First-principles data

wurtzite GaSb (space group No. 186), +2.4% uniaxial strain along [11-20] by DFT-PBEsol (remark: without LO-TO splitting) → highest-frequency Γ mode without LO–TO splitting 218 1/cm [experimental value: unstrained GaSb (zinc blende, F-43m): highest zone-centre phonon = 225.6 cm⁻¹ (Raman scattering)]
Ba2SrSn3O9 (space group No. 65) by rigid-ion Morse (force field) (remark: without LO-TO splitting) → highest-frequency Γ mode without LO–TO splitting 758 1/cm
Zn2SeTe (space group No. 115) by PBE+D4 (remark: without LO-TO splitting) → highest-frequency Γ mode without LO–TO splitting 196 1/cm
ZnPbSeTe (space group No. 156) by WC (remark: without LO-TO splitting) → highest-frequency Γ mode without LO–TO splitting 222 1/cm
Li6WO6 (space group R-3) by DFT-PBE (remark: without LO-TO splitting) → highest-frequency Γ mode without LO–TO splitting 776 1/cm
MgW (space group No. 65), +1.5% biaxial strain in the (001) plane, other dimensions held by DFT-PBEsol (remark: without LO-TO splitting) → highest-frequency Γ mode without LO–TO splitting 282 1/cm
Na3CaYSe4 (space group No. 215) by SevenNet-l3i5 (machine-learned potential) (remark: without LO-TO splitting) → highest-frequency Γ mode without LO–TO splitting 241 1/cm
CaSrHg2 (space group Fm-3m) by PET-OMAD-S (machine-learned potential) (remark: without LO-TO splitting) → highest-frequency Γ mode without LO–TO splitting 149 1/cm
W2SSe3 (space group Pmn21), -2.25% biaxial strain in the (001) plane, other dimensions held by PBE+D3(BJ) (remark: without LO-TO splitting) → highest-frequency Γ mode without LO–TO splitting 401 1/cm
GaAlP2 (space group No. 8), -0.8% biaxial strain in the (001) plane by DFT-PBEsol (remark: without LO-TO splitting) → highest-frequency Γ mode without LO–TO splitting 445 1/cm
Sn2SSe (space group P4/mmm), +1.6% uniaxial strain along [100], other dimensions held by DFT-r2SCAN (remark: without LO-TO splitting) → highest-frequency Γ mode without LO–TO splitting 95 1/cm
Sn3STe2 (space group No. 164), -1% uniaxial strain along [0001] by DFT-PBEsol (remark: without LO-TO splitting) → highest-frequency Γ mode without LO–TO splitting 180 1/cm
BaO2 (space group No. 139), on the lattice of SrO2 by DFT-PBE (remark: without LO-TO splitting) → highest-frequency Γ mode without LO–TO splitting 888 1/cm [experimental value: unstrained BaO2 (I4/mmm): highest zone-centre phonon = 843 cm⁻¹ (powder, Raman)]
MoTe2, sheet by DFT-r2SCAN (remark: without LO-TO splitting) → highest-frequency Γ mode without LO–TO splitting 293 1/cm
YBiAl2O6 (space group No. 164) by MACE-MPA-0 (machine-learned potential) (remark: without LO-TO splitting) → highest-frequency Γ mode without LO–TO splitting 817 1/cm
hcp Ag (space group No. 194) by PET-MAD-S 1.6 (machine-learned potential) (remark: without LO-TO splitting) → highest-frequency Γ mode without LO–TO splitting 161 1/cm
La2Si2O7 (space group No. 11) by DFT-r2SCAN (remark: without LO-TO splitting) → highest-frequency Γ mode without LO–TO splitting 1026 1/cm
Cd2ZnTe3 (space group Imm2), -3% biaxial strain in the (010) plane by DFT (LDA) (remark: without LO-TO splitting) → highest-frequency Γ mode without LO–TO splitting 193 1/cm
RuCoAl2 (space group No. 225) by PET-OMat-S (machine-learned potential) (remark: without LO-TO splitting) → highest-frequency Γ mode without LO–TO splitting 340 1/cm
Sn3SiGe4 (space group No. 156), -0.5% biaxial strain in the (11-20) plane by GFN1-xTB (tight binding) (remark: without LO-TO splitting) → highest-frequency Γ mode without LO–TO splitting 290 1/cm
RbSn2AsBr2 (space group No. 187) by DFT-PBE (remark: without LO-TO splitting) → highest-frequency Γ mode without LO–TO splitting 153 1/cm
Li3As (space group No. 191) by DFT-PBE (remark: without LO-TO splitting) → highest-frequency Γ mode without LO–TO splitting 497 1/cm
Ca2Si2S3Te3 (space group No. 12) by DFT (LDA) (remark: without LO-TO splitting) → highest-frequency Γ mode without LO–TO splitting 480 1/cm
B2 IrAl (space group Pm-3m) by DFT-PBE (remark: without LO-TO splitting) → highest-frequency Γ mode without LO–TO splitting 280 1/cm
HfSi4C5 (space group R3m) by PET-MAD-S 1.6 (machine-learned potential) (remark: without LO-TO splitting) → highest-frequency Γ mode without LO–TO splitting 896 1/cm
Cu3Au-type Ag3Au by WC (remark: without LO-TO splitting) → highest-frequency Γ mode without LO–TO splitting 188 1/cm
Pt2NiCu3 (space group No. 164) by MACE-MPA-0 (machine-learned potential) (remark: without LO-TO splitting) → highest-frequency Γ mode without LO–TO splitting 240 1/cm
tetragonal PbTiO3 (space group No. 99), +2.4% biaxial strain in the (100) plane, other dimensions held by DFT-PBE (remark: without LO-TO splitting) → highest-frequency Γ mode without LO–TO splitting 771 1/cm [experimental value: unstrained PbTiO3 (tetragonal perovskite, P4mm): highest zone-centre phonon = 626.8 cm⁻¹ (ceramic, 300 K, unpolarised Raman)]
TaNbN2 (space group No. 156) by PET-MAD-S 1.6 (machine-learned potential) (remark: without LO-TO splitting) → highest-frequency Γ mode without LO–TO splitting 703 1/cm
Al3AsSb2 (space group Imm2), -1% biaxial strain in the (001) plane by DFT-PBE (remark: without LO-TO splitting) → highest-frequency Γ mode without LO–TO splitting 337 1/cm
BAs (space group P63/mmc), -1.5% biaxial strain in the (0001) plane by GFN1-xTB (tight binding) (remark: without LO-TO splitting) → highest-frequency Γ mode without LO–TO splitting 929 1/cm [experimental value: unstrained BAs (zinc blende, F-43m): highest zone-centre phonon = 698 cm⁻¹ (single crystal, 294 K, Raman spectroscopy)]
PtCu6Al (space group No. 166) by EAM (force field) (remark: without LO-TO splitting) → highest-frequency Γ mode without LO–TO splitting 294 1/cm